Simulation summary

[PET-MAD-S 1.6 (machine-learned potential)] orthorhombic MoWO₆ (Imma), -1.5% biaxial strain in the (001) plane: total energy per atom referenced to zero strain = 7.130 meV per atom, direction-averaged in-plane stress σip (positive for tension) = -5.359 GPa
[MACE-MPA-0 (machine-learned potential)] tetragonal Al₂YLaO₆ (I-42m), -3.6% biaxial strain in the (001) plane, other dimensions held: total energy per atom referenced to zero strain = 41.40 meV per atom, direction-averaged in-plane stress σip (positive for tension) = -18.80 GPa
[DFT-PBEsol] wurtzite aluminum arsenide, -3% biaxial strain in the (0001) plane (remark: without LO-TO splitting): ω_max(Γ) = 373 1/cm; vs measured: unstrained AlAs (zinc blende, F-43m): highest zone-centre phonon 363 cm⁻¹ (Raman)
[MS2] tetragonal Cu₄CaBaO₄ (I-4m2): calculated minimum direct energy gap = 1.744 eV
[DFT-r2SCAN] TaSbO5 (I4mm) (remark: doubtful): mh* (harmonic average over directions) = 1.476 m₀
[PET-MAD-S 1.6 (machine-learned potential)] rhombohedral Bi₂GaIn (R-3m): G_Hill = 16.16 GPa, aggregate Young's modulus Y (VRH) = 43.32 GPa, elastic constant C11 = 66.29 GPa, elastic constant C12 = 30.44 GPa, elastic constant C13 = 39.78 GPa, elastic constant C33 = 55.09 GPa
[DFT-PBEsol] rhombohedral SnZn₂GeO₆ (R3), +0.75% biaxial strain in the (10-10) plane: V/N = 10.5 Å^3/atom
[DFT-PBEsol] monoclinic BiK₂SbTe₄ (C2/m) (remark: doubtful): ⟨ε∞⟩ = 12.56, directionally averaged long-wavelength refractive index = 3.544
[DFT-PBE] hexagonal TiTaN₂ (P-6): V/N = 11.0 Å^3/atom
[DFT (LDA)] 4H-silicon carbide (P6₃mc), +1.6% uniaxial strain along [1-100] (remark: doubtful: the result may have an error that comes from the set-up or the analysis): CBM effective mass = 0.34 m₀; vs measured: unstrained SiC (4H, P63mc): electron mass 0.4 m_e (per valley with 3 valleys, used for Richardson constant on (0001))
[spline MEAM (force field)] open-framework silicon (Si24), -1.5% biaxial strain in the (100) plane: V/N = 20.6 Å^3/atom; vs measured: unstrained Si (Fd-3m): volume 20.02 Å³/atom (298 K, diffraction)
[MACE-MPA-0+D3(BJ) (machine-learned potential)] monoclinic BaSrTi₂O₆ (BST50) (Cm), +2% biaxial strain in the (001) plane, other dimensions held: lowest ω_opt(Γ) (< 0 if imaginary) = 85.90 1/cm
[revPBE] GeBrI, free-standing 2D crystal: calculated minimum direct energy gap = 2.787 eV
[DFT-PBEsol] BiNbO4 (Pnna), +1.5% shear strain between [100] and [010]: calculated minimum direct energy gap = 3.056 eV; vs measured: BiNbO4 (P-1): optical gap 3.36 eV (at an unstated temperature, by diffuse reflectance, on a polycrystal)
[DFT-HSE06] trigonal W₂SSe₃ (P3m1): calculated electronic band gap = 1.40 eV
[DFT-PBE] TiGa3N4 (Pm-3m): D(E) averaged from about 0.2 eV below to about 0.2 eV above EF = 0.284 states/eV per atom
[DFT-PBE] trigonal Hg₂SSe (P3m1), +1.5% uniaxial strain along [0001], other dimensions held: calculated electronic band gap = 0.00 eV
[GFN1-xTB (tight binding)] hexagonal BAs (boron arsenide) (P6₃/mmc), +3% biaxial strain in the (0001) plane, other dimensions held: total energy per atom referenced to zero strain = 47.51 meV per atom, direction-averaged in-plane stress σip (positive for tension) = 13.55 GPa
[PET-MAD-S 1.6 (machine-learned potential)] trigonal PbSbAsO₆ (P312), +2% biaxial strain in the (0001) plane: V/N = 14.1 Å^3/atom
[PET-OMat-S (machine-learned potential)] rhombohedral TaSi₄C₅ (R3m): V/N = 11.2 Å^3/atom
[DFT-PBEsol] tetragonal ZrGeO₄ (zirconium germanate) (P4/mmm): lowest ω_opt(Γ) (< 0 if imaginary) = -595.4 1/cm
[DFT-PBEsol] orthorhombic RuMn₃La₄Si₄ (Pmm2): net magnetic moment μ = 0.45 μB per atom
[DFT-r2SCAN] trigonal Zn₂SSe (P3m1), -1% biaxial strain in the (0001) plane: V/N = 20.7 Å^3/atom
[DFT-r2SCAN] simple cubic bismuth: D(E) averaged from about 0.2 eV below to about 0.2 eV above EF = 0.514 states/eV per atom, avg. Fermi velocity vF = 17.80 10⁵ m/s